{"formula": "Ti2Nb2Cr6CoNi", "sg": "P2/m", "xc": "r²SCAN", "computed band gap [eV]": 0.0}
{"formula": "monoclinic WNbV₁₀", "sg": "C2/m, #12", "case": "atomic ordering with Immm symmetry", "xc": "HSEsol", "computed band gap [eV]": 0.0}
{"formula": "rhombohedral AsCl₃", "sg": "R-3, #148", "case": "under 4 GPa", "xc": "DSH", "computed band gap [eV]": 5.3}
{"formula": "orthorhombic Pd₃LaGe", "sg": "Imma, #74", "xc": "HSE", "computed band gap [eV]": 0.0}
{"formula": "monoclinic C₃H₃BrN₂O₃", "sg": "P2₁/m, #11", "case": "under 2 GPa", "xc": "LDA", "computed band gap [eV]": 2.9}
{"formula": "CsCl-type CaTe", "xc": "r²SCAN50", "computed band gap [eV]": 2.5, "expt.": "CaTe (Fm-3m): optical gap = 4.1 eV"}
{"formula": "tetragonal In₂Sr₃O₆", "sg": "I4/mmm, #139", "case": "biaxially strained by +1.5% in the (001) plane, cell otherwise fixed", "xc": "HSE", "computed band gap [eV]": 2.1}
{"formula": "rhombohedral CsIH₆", "sg": "R-3m, #166", "xc": "rSCAN", "computed band gap [eV]": 1.0}
{"formula": "Lu2ScAlO6", "sg": "C2/m", "case": "+3% uniaxial strain along [010], other dimensions held", "xc": "HSE", "computed band gap [eV]": 5.4}
{"formula": "trigonal ordered Cr₃Sn₀.₅Si₀.₅", "sg": "P3, #143", "xc": "HSE", "computed band gap [eV]": 0.0}
{"formula": "orthorhombic Hf₃SiO", "sg": "Cmcm, #63", "case": "in the Ti₃SiO lattice", "xc": "HISS", "computed band gap [eV]": 0.0}
{"formula": "orthorhombic Ca₂SiSe₄", "sg": "Cmmm, #65", "xc": "HSE", "computed band gap [eV]": 0.9}
{"formula": "orthorhombic Ag₂BeGeSe₄", "sg": "Ama2, #40", "xc": "r²SCAN-L", "computed band gap [eV]": 0.0}
{"formula": "orthorhombic NbHf₂TiO₈", "sg": "C222, #21", "xc": "HSEsol", "computed band gap [eV]": 1.4}
{"formula": "tetragonal Zn₄Sr₂GeSi₃", "sg": "P-4m2, #115", "case": "(001) plane strained biaxially by +1%", "xc": "OFR2", "computed band gap [eV]": 0.0}
{"formula": "beta-CuCNS", "sg": "R3m, #160", "case": "biaxially strained by -3% in the (10-10) plane, cell otherwise fixed", "xc": "HSEsol", "computed band gap [eV]": 3.3, "expt.": "unstrained CuCNS (beta, hexagonal (rhombohedral), R3m): band gap = 3.6 eV (powder, UV-visible absorption)"}
{"formula": "triclinic C₁₆H₁₁N₃", "sg": "P-1, #2", "xc": "optB88-vdW", "computed band gap [eV]": 1.8}
{"formula": "orthorhombic Ni₄PdCo₂Pt", "sg": "Pmmm, #47", "case": "uniaxial [100] strain of +0.5%", "xc": "PBEsol+DMFT", "computed band gap [eV]": 0.0}
{"formula": "monoclinic SbGa₃Se₄Te₂", "sg": "Cm, #8", "xc": "HSE", "computed band gap [eV]": 1.4}
{"formula": "rhombohedral HgMg₃S₂Se₂", "sg": "R3m, #160", "xc": "GW (G₀W₀@r²SCAN)", "computed band gap [eV]": 2.4}
{"formula": "In3CuAl3Ge2", "sg": "P-62m", "xc": "HSE", "computed band gap [eV]": 0.0}
{"formula": "monoclinic AuKCl₄", "sg": "P2₁/c, #14", "case": "uniaxial [010] strain of +2.4%", "xc": "GLLB-SC", "computed band gap [eV]": 2.7}
{"formula": "Ca2CdO3", "sg": "Immm", "case": "on the lattice of Ca2MgO3", "xc": "LDA", "computed band gap [eV]": 2.6}
{"formula": "WIrCoCu", "sg": "F-43m", "xc": "LDA", "computed band gap [eV]": 0.0}
{"formula": "monoclinic Ge₂Bi₂Te₅", "sg": "Cm, #8", "case": "(100) plane strained biaxially by +1.6%", "xc": "HSE", "computed band gap [eV]": 0.4}
{"formula": "tetragonal PdSc₂Sb₃", "sg": "P-4m2, #115", "case": "biaxially strained by +1.5% in the (001) plane, cell otherwise fixed", "xc": "HSEsol", "computed band gap [eV]": 0.0}
{"formula": "t-HfO₂", "case": "uniaxial [110] strain of +0.8%", "xc": "HSE12", "computed band gap [eV]": 6.8, "expt.": "unstrained HfO2 (amorphous): band gap = 5.7 eV (electron energy loss spectroscopy)"}
{"formula": "monoclinic C₈H₆S₂", "sg": "P2₁/c, #14", "xc": "evGW@r²SCAN", "computed band gap [eV]": 4.9}
{"formula": "tetragonal CTe₂", "sg": "P4₂/mnm, #136", "xc": "HSE06+D3", "computed band gap [eV]": 1.9}
{"formula": "monoclinic Ge₃As₂Sb", "sg": "C2/m, #12", "xc": "optPBE-vdW", "computed band gap [eV]": 0.0}
{"formula": "rhombohedral C₅N₄", "sg": "R3c, #161", "xc": "DD-r²SCANH", "computed band gap [eV]": 10.1}
{"formula": "C4O2Se4", "sg": "P21/c", "case": "at 1.5 GPa", "xc": "r²SCAN+D3(BJ)-ATM", "computed band gap [eV]": 2.5}